Simulation summary

FeMn<sub>5</sub>Ni<sub>6</sub> in C2/m, no. 12 | DFT (r2SCAN) (remark: doubtful: it relaxed to a cell whose proportions differ from the given one's by over 8%) | heat of formation: -0.12 eV/atom
orthorhombic yttrium indium oxide, (001) slab, 5.5 Å thick film | SG4 | calculated bandgap: 2.11 eV; vs experimental value: bulk YInO3 (P63cm): band gap 3.8 eV (powder, diffuse reflectance edge)
In<sub>6</sub>Ni<sub>3</sub>Pd in P3m1, no. 156, neutral In monovacancy (VIn) (site 4 of 6), cell size N<sub>atoms</sub> = 30 | DFT (r2SCAN) | electronic DOS in a window of about ±0.4 eV centered on the Fermi energy: 0.382 states/eV per atom
SnPtSe in Pca2<sub>1</sub>, no. 29, (100) slab, 6.3 Å thick film | hybrid DFT (HSE06) | calculated bandgap: 0.49 eV
Sn<sub>2</sub>InMg<sub>7</sub> in I4/mmm, no. 139, (100) slab, 4.8 Å thick film | DFT (PBEsol) | electronic DOS in a window of about ±0.2 eV centered on the Fermi energy: 0.463 states/eV per atom
NiPt<sub>2</sub>Fe, (100) slab, ~9 Å thick, outermost Fe replaced by Mn | DFT (PBEsol) | total magnetic moment per atom: 1.17 μB/atom
In<sub>2</sub>TlRbI<sub>3</sub>Cl in Pm, no. 6 | DFT (PBEsol) | volume per atom: 39.9 Å^3/atom
Rh12CoNi3 in P4/mmm, Ir substituting for Rh (site 1 of 5), 4.17% Ir | DFT (PBEsol) | spin polarization near the Fermi level: -0.78 % | net magnetic moment of the simulation cell (spin only): 15.88 μB | maximum atom-resolved spin moment: 1.742 μB
AlInSrTe<sub>4</sub> in P4/nbm, no. 125 | DFT (PBEsol) | heat of formation: -0.76 eV/atom
CuAsO<sub>4</sub> in I4<sub>1</sub>md, no. 109, (110) slab, 6.7 Å thick film | DFT (r2SCAN) | surface energy per unit area: 0.51 J/m²
Mo<sub>2</sub>W<sub>4</sub>NbTa in P-4m2, no. 115, Zr incorporated on the W sublattice (ZrW) (site 1 of 3), 25% Zr doping | v2-sregTM | electronic DOS in a window of about ±0.4 eV centered on the Fermi energy: 0.762 states/eV per atom
Ga<sub>2</sub>BaGe<sub>2</sub> in P-3m1, no. 164 | DFT (PBEsol) | volume per atom: 24.5 Å^3/atom
Cu<sub>2</sub>BaP<sub>2</sub> in P4/nmm, no. 129, neutral P monovacancy (VP) (4-fold site), 30-atom cell, chemical potentials of the pure elements | DFT (r2SCAN) | defect formation enthalpy ΔH<sub>f</sub>: 0.33 eV
Cs2LiAgBr4 in P4mm | hybrid DFT (HSE06) | heat of formation: -1.56 eV/atom
Ta2NbGa2 in P4/mbm, (100) surface, 13.7 Å film | DFT (r2SCAN) | electronic DOS in a window of about ±0.2 eV centered on the Fermi energy: 0.553 states/eV per atom
GaAlZr<sub>6</sub>P in P-6, no. 174 | hybrid DFT (HSE06) | heat of formation: -0.76 eV/atom
Mg<sub>8</sub>SiSn<sub>3</sub> in Pm-3m, no. 221 | hybrid DFT (HSE06) | heat of formation: -0.22 eV/atom
Y2Ge3N4O3 in P-421m | MACE-MPA-0 (machine-learned potential) | bulk modulus B<sub>0</sub>: 135 GPa
TaInOBr<sub>4</sub> in C2, no. 5, atomically thin sheet, 1 layer thick | HSEsol+SOC | ionization potential: 6.65 eV
Ni<sub>2</sub>Y<sub>3</sub>Si<sub>2</sub> in Immm, no. 71, (100) slab, 10.0 Å thick film | DFT (PBEsol) | surface energy per unit area: 1.64 J/m²
Sn<sub>4</sub>AgIr<sub>3</sub>Sr<sub>2</sub> in P-4m2, no. 115, Cu incorporated on the Ag sublattice (CuAg), sublattice concentration 1/4 | BEEF-vdW | electronic DOS in a window of about ±0.4 eV centered on the Fermi energy: 0.607 states/eV per atom
HfAuIn in Cmcm, (001) surface, 6.8 Å film | PET-OMAD-S (machine-learned potential) | surface energy per unit area: 1.32 J/m²
Pd<sub>3</sub>Pt<sub>4</sub>Sb in I4/mmm, no. 139 | DFT (PBEsol) (remark: without LO-TO splitting) | highest Γ-point phonon frequency: 205 cm⁻¹
AlZr<sub>4</sub>C<sub>2</sub>Sb in P-6m2, no. 187 | hybrid DFT (HSE06) | electronic DOS in a window of about ±0.4 eV centered on the Fermi energy: 0.333 states/eV per atom
Ta5W4Cu in P4/mmm, (110) surface, 4.5 Å film | r²SCAN+SOC | surface energy per unit area: 2.90 J/m²
RhMoNbTa in F-43m, no. 216, Au incorporated on the Rh sublattice (AuRh), sublattice concentration 1/8 | hybrid DFT (HSE06) (remark: doubtful: it includes the strain energy of another functional's geometry) | ΔE<sub>sub</sub>: 1.60 eV
AgSi2As3 in Cc | DFT (r2SCAN) | volume per atom: 22.2 Å^3/atom
CuSrP in P-6m2, no. 187, (11-20) slab, 18.2 Å thick film | hybrid DFT (HSE06) | ionization potential: 3.04 eV
FeMnLaSi<sub>2</sub> in I-4m2, no. 119, neutral Fe on the Si site (FeSi), cell size N<sub>atoms</sub> = 25 | HSEsol | electronic DOS in a window of about ±0.4 eV centered on the Fermi energy: 0.375 states/eV per atom | spin polarization near the Fermi level: -21.87 % | net magnetic moment of the simulation cell (spin only): 36.01 μB | maximum atom-resolved spin moment: 3.937 μB
RhIrTiMg in F-43m, no. 216, Pt incorporated on the Rh sublattice (PtRh), sublattice concentration 1/8 | DFT (PBEsol) | electronic DOS in a window of about ±0.4 eV centered on the Fermi energy: 0.413 states/eV per atom
NiCo2Te4 in I41/amd, neutral Ni vacancy, 28-atom cell, from the pure elements | MACE-MPA-0 (machine-learned potential) | defect formation enthalpy ΔH<sub>f</sub>: 0.36 eV
HgZn3S3Te in R3m, neutral S vacancy (site 3 of 3), 32-atom cell | DFT (LDA) | calculated energy gap between occupied and unoccupied states: 0.000 eV